Simulation summary

Be3ZnS2Se2 in R3m was studied in PET-OMat-S (machine-learned potential), where its average volume per atom equals 17 Å^3/atom.
NiO (nickel monoxide) in P42/mnm was studied in DFT-PBE, where its density of electronic states g(E) within roughly 0.2 eV on either side of the Fermi level equals 0.911 states/eV per atom, its degree of spin polarisation around EF equals -54.50 % and its maximum spin magnetic moment on a single atom equals 1.433 μB. Experimentally, NiO (Fm-3m) has an ordered moment of 2 μB (for Ni, bulk).
Within DFT-r2SCAN, Ba2LaSbO6 in R-3 (under +2.25% shear between [1-100] and [11-20]) (remark: doubtful) is found to have an electron effective mass of 0.63 m₀.
Within DFT-PBEsol, MnCoSn in P63/mmc is found to have a density of electronic states g(E) within roughly 0.2 eV on either side of the Fermi level of 0.770 states/eV per atom, a degree of spin polarisation around EF of -18.27 % and a maximum spin magnetic moment on a single atom of 2.829 μB.
Within DFT-PBE, a free-standing 2D crystal of VTaAs2Br2 (biaxially strained in plane by +1%) is found to have a density of electronic states g(E) within roughly 0.2 eV on either side of the Fermi level of 0.606 states/eV per atom, a degree of spin polarisation around EF of -34.75 % and a maximum spin magnetic moment on a single atom of 1.127 μB.
Within DFT-r2SCAN, Cs3HBr2 in P-6m2 is found to have an average volume per atom of 44 Å^3/atom.
Within MACE-MPA-0 (machine-learned potential), SnGe9 in R3m is found to have a bulk modulus B0 of 69 GPa.
Within DFT-r2SCAN, TaMo7 in C2/m (under 16 GPa) is found to have a d_max from Ta to its first coordination shell of 2.715 angstrom and a volume change of -5.243 %.
Within DFT-PBE, Li2AgAuPd2O4 in Pmm2 (under biaxial strain of +1% in the (100) plane) is found to have a d_max from Ag to its first coordination shell of 2.266 angstrom and a lattice strain Δd/d0 of the (100) planes of -0.588 %.
Within DFT (LDA), CdHg3Se4 in P-43m (under biaxial strain of -0.5% in the (001) plane) (remark: without LO-TO splitting) is found to have a highest optical phonon frequency at Γ of 188 cm⁻¹.
Co2Ru3Si10 in I4/mmm was studied in DFT-PBE (remark: doubtful: it includes the strain energy of another functional's geometry), where its E_f equals -0.3 eV per atom.
quartz (silicon dioxide) in P3221 was studied in DFT-r2SCAN (remark: doubtful: it includes the strain energy of another functional's geometry), where its energy per atom referenced to the C2/c structure equals -9.43 meV per atom.
Ge3Si3N8 in C2 (under biaxial strain of +0.75% in the (010) plane) was studied in HSE06@PBE, where its calculated direct band gap equals 4.121 eV.
Within AM05, BaCaRu2O6 in Imm2 (at the lattice parameters of BaSrRu2O6) is found to have a density of electronic states g(E) within roughly 0.2 eV on either side of the Fermi level of 0.580 states/eV per atom, a degree of spin polarisation around EF of -13.43 % and a maximum spin magnetic moment on a single atom of 1.149 μB.
NbNO in I41md (under 8 GPa) was studied in DFT-PBE, where its low-frequency dielectric constant equals 59.
Within PBE0, Hg4S2SeTe in P3m1 (P3m1 ordering, 20% unlike pairs) is found to have a calculated band gap of 0.2 eV.
Hg2Zn2S3Se in P3m1 was studied in DFT-r2SCAN, where its average volume per atom equals 23 Å^3/atom.
Within PET-OMat-S (machine-learned potential), ilmenite-type manganese(II) titanate (under biaxial strain of -3% in the (0001) plane) is found to have a strain energy of 22.66 meV per atom and a mean in-plane stress σ∥ (positive = tensile) of -10.97 GPa.
HgCdSeTe in R3m was studied in Stillinger-Weber (force field), where its arithmetic mean of the Voigt and Reuss shear moduli equals 20.34 GPa, its Young's modulus (Voigt–Reuss–Hill average) equals 53.32 GPa, its stiffness matrix element C11 equals 75.17 GPa, its stiffness matrix element C12 equals 32.44 GPa, its stiffness matrix element C13 equals 31.49 GPa and its stiffness matrix element C33 equals 80.98 GPa.
Within DFT-PBE, Ba2TiRuO6 in P4/mmm (under biaxial strain of +0.5% in the (100) plane) (remark: doubtful) is found to have a magnetization M of 0.1 μ_B/atom.
Fe3Co in R-3m was studied in DFT-PBE, where its lattice parameter a equals 2.483 angstrom, its c-axis length equals 24.22 angstrom, its crystallographic density Dx equals 8.721 g/cm^3, its average nearest-neighbour interatomic distance equals 2.465 angstrom, its d_min(Co–first shell) equals 2.483 angstrom and its d_max from Co to its first coordination shell equals 2.493 angstrom.
K2SeBr6 (potassium hexabromoselenate(IV)) in Fm-3m was studied in SCAN, where its calculated band gap equals 1.9 eV.
ZrMoN2 in P-3m1 (under biaxial strain of -4.5% in the (0001) plane) was studied in DFT-PBE, where its lattice strain Δd/d0 of the (0001) planes equals 2.244 %.
Within PET-OMAD-S (machine-learned potential), YSc2Ga3N6 in C2/m is found to have an E_f of -1.0 eV per atom.
PdFePtNi in Pmmm was studied in DFT-PBE, where its density of electronic states g(E) within roughly 0.2 eV on either side of the Fermi level equals 0.858 states/eV per atom, its degree of spin polarisation around EF equals -60.68 % and its maximum spin magnetic moment on a single atom equals 3.160 μB.
Sr2HfLaO6 in Fm-3m was studied in SevenNet-l3i5 (machine-learned potential), where its average volume per atom equals 17 Å^3/atom.
Within optB88-vdW, Sn4S2SeTe in C2/m (under biaxial strain of +1% in the (100) plane) is found to have a strain energy of 1.187 meV per atom and a mean in-plane stress σ∥ (positive = tensile) of 0.701 GPa.
Within optB86b-vdW, ThPt5 in P6/mmm (at the lattice parameters of ThCo5) (remark: doubtful) is found to have a density of electronic states g(E) within roughly 0.2 eV on either side of the Fermi level of 0.492 states/eV per atom.
Na3LiFe4S8 in P1 was studied in DFT-PBE, where its magnetization M equals 0.0 μ_B/atom.
Within DFT-PBE, δ-niobium mononitride is found to have an average volume per atom of 11 Å^3/atom. Experimentally, it has a volume of 10.50 Å³/atom (diffraction).
Within DFT-r2SCAN, Sr3CaFe4O8 in Pmmm is found to have a maximum spin magnetic moment on a single atom of 3.580 μB.
Within DFT-PBE, Li2GeS3 in Cc (+2.25% shear strain between [001] and [010]) (remark: doubtful) is found to have an electron effective mass of 0.63 m₀.